First-principles data

crystal & space group & case & method & remark & result & experiment \\
\hline
B2 RuAl & Pm-3m & - & PBEsol with the coupling to phonons & - & Sommerfeld coefficient 5.09 mJ/(mol K²) & - \\
L12 Ag3Mg & Pm-3m, cubic & - & PBE & - & net spin moment 0.0 Bohr magnetons per atom & - \\
Ba2CuSbF2 & P63/mmc & - & r²SCAN & - & density 5.59 g/cc; ΔE vs. competing phases 45 meV per atom; atomization energy per atom 4.51 eV atom⁻¹ & - \\
SrCuSeF & P4/nmm & - & HSE06 & - & theoretical lowest direct bandgap 2.49 eV & SrCuSeF (P4/nmm): optical gap = 2.8 eV (at an unstated temperature, by optical transmission, on a film) \\
InCs2Cl4 & C2/m, monoclinic & - & HSE06 & - & theoretical bandgap energy 1.9 eV & - \\
InBiBa2O6 & Fm-3m, cubic & - & HSE06 & - & theoretical bandgap energy 0.9 eV & - \\
ReTi2C & P4/mmm, tetragonal & - & r²SCAN & - & average volume per atom 13 Å³/atom & - \\
GaTi2 & P6_3/mmc, hexagonal & - & r²SCAN & - & smallest principal plasma frequency 2.59 eV; maximum plasma frequency over all directions 4.33 eV; root mean square Fermi velocity 2.57 10⁵ m/s; ρλ figure of merit 12.5 10⁻¹⁶ Ω m²; resistivity × electron MFP, best axis 7.6 10⁻¹⁶ Ω m²; product of bulk resistivity and mean free path along the least favourable axis 18.7 10⁻¹⁶ Ω m² & - \\
NbNaTe2 & P-6m2, hexagonal & - & r2SCAN+rVV10 & - & ΔEf -0.7 eV atom⁻¹ & - \\
SnCuLa3S7 & P6_3, hexagonal & - & r²SCAN & - & ΔEf -1.6 eV atom⁻¹ & - \\
IrRbAs & P4/nmm, tetragonal & - & r2SCAN with the coupling to phonons & - & r2SCAN Sommerfeld coefficient 4.70 mJ/(mol K²) & - \\
KI5O12 & C2, monoclinic & - & r²SCAN & - & high-frequency dielectric constant ε∞ (r2SCAN) 3.88 & - \\
WZnN2 & R3m, rhombohedral & - & r2SCAN+rVV10 & - & conduction-band effective mass 0.47 m₀ & - \\
perovskite TmLaO3 & - & - & r²SCAN & - & static relative permittivity 32 & - \\
Hf3N4 & Fd-3m & - & r²SCAN & - & theoretical lowest direct bandgap 1.45 eV & Hf3N4 (cubic (c-Hf3N4), I-43d): band gap = 1.8 eV \\
ZrIBr & Pnma, orthorhombic & - & vdW-DF3-opt2 & - & theoretical bandgap energy 0.4 eV & - \\
Pd2SCl2 & I41/amd & - & r2SCAN+rVV10 & - & theoretical bandgap energy 1.1 eV & - \\
ScNiSn & Pnma & - & r2SCAN+rVV10 & - & ΔEf -0.7 eV atom⁻¹ & - \\
BaSrYSbO6 & F-43m & - & r2SCAN+rVV10 & - & average volume per atom 15 Å³/atom & - \\
sulvanite VCu3S4 & P-43m, cubic & - & r2SCAN+rVV10 & without LO-TO splitting & maximum zone-center phonon frequency (no LO-TO splitting) 451 1/cm & - \\
PbGeS3 & Cc & - & r2SCAN+rVV10 & - & lowest zone-center optical phonon frequency 41 1/cm; highest vibrational frequency 440 1/cm & - \\
SiHF & Pnma, orthorhombic & - & r2SCAN+rVV10 & - & density 1.91 g/cc; ΔE vs. competing phases 172 meV per atom; atomization energy per atom 3.93 eV atom⁻¹ & - \\
palladium diphosphide & C2/c, monoclinic & - & r²SCAN & - & ΔEf -0.5 eV atom⁻¹ & - \\
TaTi2KS6 & P-31m, trigonal & - & r2SCAN+rVV10, for the best-conducting or the mean polarisation & - & lowest plasmon excitation energy (polarization-averaged or polarized along the best-conducting direction) 0.99 eV & - \\
KBi2InO6 & R3 & - & r²SCAN & without LO-TO splitting & maximum zone-center phonon frequency (no LO-TO splitting) 647 1/cm & - \\
ScMoC2 & Pmmn & - & r2SCAN, from the Fermi surface & - & mean free-carrier plasma frequency ωpl 1.91 eV & - \\
MgAgLuS3 & R3m, rhombohedral & gap: HSE06, wavelength: 589, thickness: 500 & PBEsol with independent particles and HSE06's gap, where absorption reaches 1 per μm & by direct transitions alone, 0.90 eV above the indirect gap & absorption onset (α = 1 μm⁻¹) 2.87 eV & - \\
YSiBr & P-3m1, trigonal & - & r2SCAN+rVV10 & - & exfoliation energy 13.8 meV Å⁻² & - \\
HfNa2H6 & P-62m, hexagonal & - & r²SCAN & - & average volume per atom 10 Å³/atom & - \\
Hg6Si2O7 & C2/m & - & HSE06 & - & theoretical lowest direct bandgap 2.76 eV & - \\
TlRh6Ca4P6 & Im-3m, cubic & - & a learned potential, at 300 K with vibrations, on a structure that the potential relaxed and DFT didn't & - & MLIP atomic volume at room temperature with phonon contributions 17.36 Å³/atom & - \\
NdGdB2O6 & P2_1/m, monoclinic & - & r²SCAN & - & orientationally averaged coefficient of linear thermal expansion αL at room temperature from fully quasiharmonic r²SCAN calculations 14.2 ppm/°C; proportion of the positive part of the thermal expansion coefficient α at room temperature cancelled by phonons with Grüneisen parameter γ < 0, from the r2SCAN functional 0.0 % & - \\